First-principles data

* tetragonal Co6 Nb1 Ta1 (space group No. 123): MACE-MPA-0 (machine-learned potential) average volume per atom 12.2 Å3/atom
* tetragonal Ba2 O6 Pb1 Sn1 (space group No. 123): SCAN (remark: doubtful) density of electronic states g(E) within roughly 0.2 eV on either side of the Fermi level 0.031 states/eV per atom
* Sr2SnTiO6 (space group P4/mmm), started as P4mm: DFT (LDA) (remark: doubtful: it includes the strain energy of another functional's geometry) formation enthalpy -3.04 eV atom⁻¹
* SrCaCo2O4 (space group I4/mmm), +0.75% biaxial strain in the (110) plane: rigid-ion Morse (force field) (remark: doubtful: it relaxed to a cell whose proportions differ from the given one's by over 8%) elastic strain energy 0.717 meV per atom, average in-plane normal stress (+ tensile, − compressive) 1.146 GPa
* tetragonal copper(II) oxide (space group No. 131), external pressure of 4 GPa: RPBE average volume per atom 11.4 Å3/atom; vs experiment: CuO (C2/c) at ambient pressure: volume 10.13 Å³/atom (diffraction)
* monoclinic F3 La4 N3 (space group No. 10), -4.5% (001) biaxial strain: DFT-PBE computed min. direct gap 1.029 eV
* tetragonal Hf1 Mo1 O4 (space group No. 123): DFT-r2SCAN (remark: not the ground state; doubtful: it includes the strain energy of another functional's geometry) formation enthalpy -2.91 eV atom⁻¹
* alpha-Ta5Si3 (space group I4/mcm), +0.8% biaxial strain in the (001) plane: DFT-PBEsol unit-cell edge length a 6.557 angstrom, unit-cell parameter c 11.75 angstrom, crystal density 13.00 g/cm^3, mean nearest-neighbor separation 2.562 angstrom, shortest center-to-vertex distance in the Si coordination polyhedron 2.416 angstrom, distance from silicon to the furthest atom in its first coordination sphere 2.938 angstrom; vs experiment: unstrained Ta5Si3 (I4/mcm): density 13.06 g/cm³ (X-ray); unstrained Ta5Si3 (T1, tetragonal, I4/mcm): a = 9.88 Å